First-principles data

We ran DFT (r2SCAN) on Rb2PdPu3O12 [C2/m] and found that its average volume per atom is 17.2 Å³/atom.

When KCd2F6 [P-31m] is calculated with DFT (r2SCAN), the average volume per atom is 17.9 Å³/atom.

We ran DFT (r2SCAN) on PdZn5 [Cmmm] and found that its average volume per atom is 13.9 Å³/atom.

When Hf3Au2Ga4 [C2/m] is calculated with DFT (r2SCAN), the average volume per atom is 17.6 Å³/atom.

We ran DFT (r2SCAN) on Y3SbS6 [Cmc21] and found that its average volume per atom is 24.0 Å³/atom.

When Y4In [I4/m] is calculated with DFT (r2SCAN), the average volume per atom is 30.1 Å³/atom.

When Cs3BaCa2I9 [P-3m1] is calculated with r²SCAN+rVV10, the average volume per atom is 49.9 Å³/atom.

We ran DFT (r2SCAN) on ScZr2Bi [Cmcm] and found that its average volume per atom is 24.4 Å³/atom.

When Cs3Y2US6 [C2/m] is calculated with r²SCAN+rVV10, the average volume per atom is 29.3 Å³/atom.

When Pt5Cu [C2/m] is calculated with DFT (r2SCAN), the average volume per atom is 14.7 Å³/atom.

When In2AlF6 [C2/m] is calculated with DFT (r2SCAN), the average volume per atom is 13.8 Å³/atom.

We ran DFT (r2SCAN) on Ta2Mn3Ge [P63/mmc] and found that its average volume per atom is 13.9 Å³/atom.

When LaCo8Si5 [I4/mcm] is calculated with DFT (r2SCAN), the average volume per atom is 12.5 Å³/atom.

We ran DFT (r2SCAN) on Ba2Pd6SnSb [C2/m] and found that its average volume per atom is 24.0 Å³/atom.

We ran r²SCAN+rVV10 on BaZnOTe [P63mc] and found that its average volume per atom is 25.3 Å³/atom.

We ran DFT (r2SCAN) on Hf5MoZn4 [P4/mmm] and found that its average volume per atom is 17.9 Å³/atom.

When Cs3Cm(PO4)2 [P-3m1] is calculated with DFT (r2SCAN), the average volume per atom is 18.4 Å³/atom.

When LaNi12 [I4/mmm] is calculated with DFT (r2SCAN), the average volume per atom is 12.2 Å³/atom.

We ran DFT (r2SCAN) on Ir4Ge5 [P21/m] and found that its average volume per atom is 15.9 Å³/atom.

We ran DFT (r2SCAN) on Ba8Nb7O24 [P3m1] and found that its average volume per atom is 14.5 Å³/atom.

We ran DFT (r2SCAN) on Na6IrO6 [R-3] and found that its average volume per atom is 12.7 Å³/atom.

We ran r²SCAN+rVV10 on ordered LiInTe0.5S1.5 [C2] and found that its average volume per atom is 24.7 Å³/atom.

When TbB3O6 [Pbcn] is calculated with DFT (r2SCAN), the average volume per atom is 9.8 Å³/atom. As measured, TbB3O6 (C2/c) has a volume of 9.72 Å³/atom (293 K, diffraction).

We ran r²SCAN+U on MnSbPoO6 [Cc] and found that its average volume per atom is 12.6 Å³/atom.